* In2PdSrGe (No. 107): DFT-r2SCAN worst-axis ρ0λ 16.3 ×10⁻¹⁶ Ω m²
* Ga2Co2Cr3 (No. 160): DFT-r2SCAN shortest Cr–Cr distance 2.47 Å, nearest-neighbour bond length d(Co–Ga) 2.48 Å, nearest-neighbour bond length d(Cr–Co) 2.49 Å
* Y2La3Se6 (No. 166): r2SCAN+rVV10 wavelength of the dip in reflectivity 700 nm, reflectance at the dip 7 %
* ZnSc2YO (No. 123): DFT-r2SCAN (remark: metallic, and in good metals electrons carry most of the heat) B/G ratio 1.37, speed of longitudinal sound waves 6.38 km/s, transverse acoustic velocity 3.88 km/s, mean sound speed 4.28 km/s, Debye temperature 487 K, minimum lattice thermal conductivity 1.1 W/mK
* Tb4FeGa6Ge6 (Im-3m): DFT-r2SCAN nearest-neighbour bond length d(Fe–Ge) 2.51 Å, nearest-neighbour bond length d(Ga–Ge) 2.80 Å, nearest-neighbour bond length d(Tb–Ga) 3.04 Å
* AuTi4C2Sb (No. 187): DFT-r2SCAN ħω_p (intraband, unscreened) 3.48 eV, lowest of the three principal unscreened plasma energies 3.11 eV, lowest plasmon energy 15.40 eV, −Re(ε)/Im(ε) at a wavelength of 633 nm 0.35, opaque-surface solar absorptance α_sol 41 %, visible light transmittance of a 10 nm film 31 %
* Sm4Co3Ga16 (P4/mmm): DFT-r2SCAN ħω_p (intraband, unscreened) 2.74 eV, lowest of the three principal unscreened plasma energies 1.54 eV, lowest plasmon energy 14.70 eV, opaque-surface solar absorptance α_sol 41 %, visible light transmittance of a 10 nm film 15 %, spectral extent of optical hyperbolicity 0.00 eV
* CuAgBa4O6 (No. 63): DFT-r2SCAN nearest-neighbour bond length d(Cu–O) 1.84 Å, nearest-neighbour bond length d(Ag–O) 2.10 Å, nearest-neighbour bond length d(Ba–O) 2.59 Å
* CrKP2Se5S2 (No. 5): r2SCAN+rVV10 conduction-band effective mass 17° off the bc-plane normal 1.4 m_e, me*[010] 1.5 m_e, conduction-band effective mass at 17° from the c axis 8.9 m_e
* Ag5Sb (C2/m): DFT-r2SCAN Ag 4d PDOS per atom integrated over occupied states 9.9, silver 4d band centre (filled states only, Fermi level at zero) -4.93 eV, Sb 5s PDOS per atom integrated over occupied states 1.8, antimony 5s band centre (filled states only, Fermi level at zero) -9.54 eV, Sb 5p PDOS per atom integrated over occupied states 3.9, antimony 5p band centre (filled states only, Fermi level at zero) -3.70 eV
* Cr3Ti2Si4 (No. 14): DFT-r2SCAN partial DOS of Ti 3d states at EF per eV and Ti atom 0.57, partial DOS of Cr 3d states at EF per eV and Cr atom 0.62, partial DOS of Si 3p states at EF per eV and Si atom 0.068
* ZnCo (No. 51): DFT-r2SCAN interband contribution to ε2 at 3 eV 13, interband contribution to ε2 at 5 eV 9.8
* Ir2CoCr (No. 25): DFT-r2SCAN ħω_p (intraband, unscreened) 5.34 eV, lowest of the three principal unscreened plasma energies 4.44 eV, −Re(ε)/Im(ε) at a wavelength of 633 nm 0.12, opaque-surface solar absorptance α_sol 33 %, visible light transmittance of a 10 nm film 11 %, spectral extent of optical hyperbolicity 0.00 eV
* LaCu3Fe4O12 (Im-3): r2SCAN+U Fe 3d PDOS per atom integrated over occupied states 5.6, normalized first moment of the occupied Fe 3d projected density of states about the VBM -5.58 eV, O 2p PDOS per atom integrated over occupied states 5.0, normalized first moment of the occupied O 2p projected density of states about the VBM -2.93 eV
* PdNiNa2F8 (No. 65): r2SCAN+U density of states effective mass for electrons 11 m_e, 300 K effective density of conduction-band states NC 9.7e+20 cm⁻³, energy of the next same-spin conduction band above the lowest conduction band 0.19 eV, spin splitting between the conduction band edges 0.03 eV, hole effective mass mp* 12 m_e, hole DOS mass mdh 12 m_e
* In3Ir2TiHf2 (No. 38): DFT-r2SCAN mean imaginary dielectric constant ε₂ due to interband transitions at wavelengths of 800 to 2500 nm 47
* Al2NiY (No. 63): DFT-r2SCAN (remark: metallic, and in good metals electrons carry most of the heat) electronic part of the thermal conductivity at 300 K derived from the electrical resistivity via the W–F law 38 W/mK, B/G ratio 1.51, speed of longitudinal sound waves 6.22 km/s, transverse acoustic velocity 3.69 km/s, mean sound speed 4.08 km/s, Debye temperature 466 K, minimum lattice thermal conductivity 1.1 W/mK
* AlMoZr2 (No. 123): DFT-r2SCAN DOS(EF) 0.57 per eV per atom
* C6H6AgLiN4 (No. 14): r2SCAN+rVV10 average electron effective mass 1.50 m_e
* Hf2As2TeS (No. 44): DFT-r2SCAN shortest As–As distance 2.53 Å, nearest-neighbour bond length d(Hf–S) 2.68 Å, nearest-neighbour bond length d(Hf–As) 2.80 Å, nearest-neighbour bond length d(Hf–Te) 2.83 Å
* C4H20Cl4CoN2O4 (No. 2): r2SCAN+U+rVV10 E_hull 79 meV atom⁻¹, crystal density 1.78 g/cc
* Ag5Pd2F12 (P-1): DFT-r2SCAN largest on-site spin moment (sphere-integrated) 0.64 Bohr magnetons
* RhCu2F6 (No. 58): DFT-r2SCAN elastic constant C44 22.0 GPa, elastic constant C55 17.4 GPa, elastic constant C66 15.5 GPa
* Mg8IrAu2 (C2/m): DFT-r2SCAN color coordinate L* 82, CIELAB a* 2, yellowness (b*) -5, CIELAB chroma C* 5
* ZnPt3Ni4 (No. 5): DFT-r2SCAN average volume per atom 13 A^3/atom
* Sc2CoRu5B2 (P4/mbm): DFT-r2SCAN DOS(EF) 0.70 per eV per atom
* YCaTeSe (No. 160): r2SCAN+rVV10 quadrupole asymmetry parameter for selenium 0.00
* V5Cr4Fe (P4/mmm): DFT-r2SCAN wavelength of the dip in reflectivity 720 nm, reflectance at the dip 50 %
* mottramite (PbCuVO5H): r2SCAN+U average volume per atom 12 A^3/atom; vs experimental value: volume 12.01 Å³/atom (diffraction)
* Pd8Mn2As (No. 123): DFT-r2SCAN shear modulus 59.3 GPa, E-modulus 158 GPa, lateral contraction ratio ν 0.33, crystal density 10.2 g/cc, bulk modulus B 159 GPa, universal anisotropy 0.44
* Na2(H2SeO3)(SeO4)·H2O (Cmc21): DFT-HSE06 computed energy gap 6.3 eV
* Mg4Y3S8 (No. 12): DFT-r2SCAN mean atoms-in-molecules (AIM) charge on Y 1.93 e, mean atoms-in-molecules (AIM) charge on Mg 1.71 e, mean atoms-in-molecules (AIM) charge on S -1.58 e